Ge₆SiC₅ (space group Cm)
functional: DFT (r2SCAN)
a-axis length: 11.82 Å
lattice constant b: 3.103 Å
c lattice constant: 9.603 Å
density: 5.433 g/cm3
mean nearest-neighbour distance: 1.907 Å
interaxial angle β in the conventional cell: 114.6 deg

monoclinic TaBiBa₂O₆, (001)-plane biaxial strain: -0.5%
functional: DFT-PBEsol
a-axis length: 10.35 Å
lattice constant b: 5.979 Å
c lattice constant: 6.097 Å
density: 8.169 g/cm3
mean nearest-neighbour distance: 2.159 Å
distance from bismuth to the closest atom in its first coordination shell: 2.336 Å

Ga₅NiLu₃ (space group P-62m), +0.5% [0001] uniaxial strain
functional: DFT-PBE
a-axis length: 6.781 Å
c lattice constant: 4.196 Å
density: 9.264 g/cm3
mean nearest-neighbour distance: 2.685 Å
distance from lutetium to the closest atom in its first coordination shell: 2.768 Å
maximum distance from Lu to its first-shell neighbors: 3.558 Å

ordered Al₁.₅Ga₀.₅O₃ (space group Cm)
functional: DFT-PBEsol
a-axis length: 11.96 Å
lattice constant b: 2.958 Å
c lattice constant: 5.678 Å
density: 4.201 g/cm3
mean nearest-neighbour distance: 1.800 Å
interaxial angle β in the conventional cell: 103.8 deg

ordered KCl₀.₅Br₀.₅ (space group C2/m)
functional: DFT-PBEsol
a-axis length: 15.00 Å
lattice constant b: 4.524 Å
c lattice constant: 7.854 Å
density: 2.449 g/cm3
mean nearest-neighbour distance: 3.171 Å
interaxial angle β in the conventional cell: 100.1 deg

KVRe2O8 (space group P-3m1)
functional: PBE+U
a-axis length: 5.844 Å
c lattice constant: 7.331 Å

monoclinic TiLi₂O₃
functional: DFT-PBE
a-axis length: 5.088 Å
lattice constant b: 8.836 Å
c lattice constant: 9.800 Å
density: 3.362 g/cm3
mean nearest-neighbour distance: 2.009 Å
interaxial angle β in the conventional cell: 100.3 deg
expt.: a = 5.049, b = 8.807, c = 9.715 Å (powder X-ray diffraction, on the paper's own axes), density 3.43 g/cm³

ordered Hf₀.₅Ti₀.₅O₂ (space group P2₁/m), at p = 6 GPa
functional: DFT-PBE
a-axis length: 5.251 Å
lattice constant b: 3.350 Å
c lattice constant: 7.418 Å
density: 7.612 g/cm3
mean nearest-neighbour distance: 1.982 Å
distance from oxygen to the closest atom in its first coordination shell: 1.952 Å
expt.: Hf0.5Ti0.5O2 (Pbcn) at ambient pressure: density 7.21 g/cm³

Pd8Pb3Si (space group P-6m2)
functional: DFT (r2SCAN)
a-axis length: 4.526 Å
c lattice constant: 11.72 Å
density: 11.98 g/cm3
mean nearest-neighbour distance: 2.628 Å
distance from lead to the closest atom in its first coordination shell: 2.613 Å
maximum distance from Pb to its first-shell neighbors: 3.107 Å

Mo₂ScCsO₈ (space group P-3m1)
functional: DFT-PBE
a-axis length: 5.881 Å
c lattice constant: 8.398 Å
density: 3.286 g/cm3
mean nearest-neighbour distance: 1.932 Å
distance from scandium to the closest atom in its first coordination shell: 2.104 Å
maximum distance from Sc to its first-shell neighbors: 2.104 Å

HgSiSb₂ (space group R3m), at p = 4.5 GPa
functional: DFT-PBE
a-axis length: 4.370 Å
c lattice constant: 21.42 Å
density: 6.640 g/cm3
mean nearest-neighbour distance: 2.605 Å
distance from antimony to the closest atom in its first coordination shell: 2.521 Å
maximum distance from Sb to its first-shell neighbors: 2.763 Å

RuCo2NiSi8 (space group C2/m), +1% biaxial strain in the (100) plane
functional: DFT (r2SCAN)
a-axis length: 12.65 Å
lattice constant b: 3.825 Å
c lattice constant: 6.705 Å
density: 5.223 g/cm3
mean nearest-neighbour distance: 2.312 Å
distance from cobalt to the closest atom in its first coordination shell: 2.278 Å

ordered MgSn₀.₅Ge₀.₅O₃ (space group R3), at p = 8 GPa
functional: DFT-PBEsol
a-axis length: 5.069 Å
c lattice constant: 13.57 Å
density: 5.543 g/cm3
mean nearest-neighbour distance: 1.933 Å
distance from germanium to the closest atom in its first coordination shell: 1.860 Å
maximum distance from Ge to its first-shell neighbors: 1.957 Å

IrCo2 (space group Immm), +4.5% biaxial strain in the (010) plane
functional: DFT-PBE
a-axis length: 2.745 Å
lattice constant b: 3.422 Å
c lattice constant: 7.997 Å
density: 13.71 g/cm3
mean nearest-neighbour distance: 2.539 Å
distance from cobalt to the closest atom in its first coordination shell: 2.510 Å

Ti₂ZrN₃ (space group P2/m), -2.4% [010] uniaxial strain
functional: DFT-PBEsol
a-axis length: 5.341 Å
lattice constant b: 2.997 Å
c lattice constant: 7.572 Å
density: 6.275 g/cm3
mean nearest-neighbour distance: 2.135 Å
distance from titanium to the closest atom in its first coordination shell: 2.086 Å

Co₃ScB₂ (space group P6/mmm)
functional: DFT-PBE
a-axis length: 4.898 Å
c lattice constant: 2.957 Å
density: 6.577 g/cm3
mean nearest-neighbour distance: 2.176 Å
distance from cobalt to the closest atom in its first coordination shell: 2.046 Å
maximum distance from Co to its first-shell neighbors: 2.046 Å
expt.: a = 4.864 Å (298 K)

6H-MoCr₂Ba₃O₉
functional: PBE+U
a-axis length: 5.764 Å
c lattice constant: 14.18 Å
expt.: a = 5.72, c = 14 Å (hexagonal BaTiO3 type)

NbScSi₂ (space group Pmn2₁)
functional: DFT-PBE
a-axis length: 3.688 Å
lattice constant b: 6.948 Å
c lattice constant: 5.172 Å
density: 4.863 g/cm3
mean nearest-neighbour distance: 2.542 Å

Fe₄ScSmSi₄ (space group Pma2)
functional: DFT-PBE
a-axis length: 5.116 Å
lattice constant b: 7.198 Å
c lattice constant: 7.666 Å

TaTiBa₂O₆ (space group P4/mmm), (001)-plane biaxial strain: -1.5%
functional: DFT-PBE
a-axis length: 4.014 Å
c lattice constant: 8.258 Å
density: 7.481 g/cm3
mean nearest-neighbour distance: 2.170 Å
distance from barium to the closest atom in its first coordination shell: 2.797 Å
maximum distance from Ba to its first-shell neighbors: 2.964 Å

W4Se7Te (space group P3m1)
functional: PBE+D3(BJ)
a-axis length: 3.307 Å
c lattice constant: 25.82 Å
density: 9.614 g/cm3
mean nearest-neighbour distance: 2.553 Å
distance from tellurium to the closest atom in its first coordination shell: 2.707 Å
maximum distance from Te to its first-shell neighbors: 2.707 Å

ZnTi₃ (space group Pmm2), (001)-plane biaxial strain: +0.75%
functional: DFT-PBEsol
a-axis length: 2.800 Å
lattice constant b: 4.692 Å
c lattice constant: 4.858 Å
density: 5.437 g/cm3
mean nearest-neighbour distance: 2.770 Å
distance from zinc to the closest atom in its first coordination shell: 2.748 Å

beta-Ag₂Te, (001)-plane biaxial strain: +0.75%
functional: DFT (r2SCAN)
a-axis length: 8.062 Å
lattice constant b: 4.531 Å
c lattice constant: 9.012 Å
density: 8.185 g/cm3
mean nearest-neighbour distance: 2.863 Å
distance from tellurium to the closest atom in its first coordination shell: 2.859 Å
expt.: Ag2Te (monoclinic beta phase, P21/c): a = 8.162, b = 4.467, c = 8.973 Å (P21/c setting, on the paper's own axes); unstrained Ag2Te (hessite, III, monoclinic, P21/c): density 8.405 g/cm³ (298 K, X-ray density)

MgCdZn2O4 (space group Pm)
functional: DFT (LDA)
a-axis length: 5.290 Å
lattice constant b: 3.273 Å
c lattice constant: 11.49 Å
density: 5.534 g/cm3
mean nearest-neighbour distance: 1.970 Å
interaxial angle β in the conventional cell: 90.49 deg